Calculated properties

We ran DFT-HSE06 on MnCo2Ge (#225) (P = 7.5 GPa) and found that its net spin moment is 1.31 μB per atom. In the lab, MnCo2Ge (Fm-3m) shows a net moment of 1.25 μB/atom (at 5 K, by SQUID magnetometry, on a polycrystal).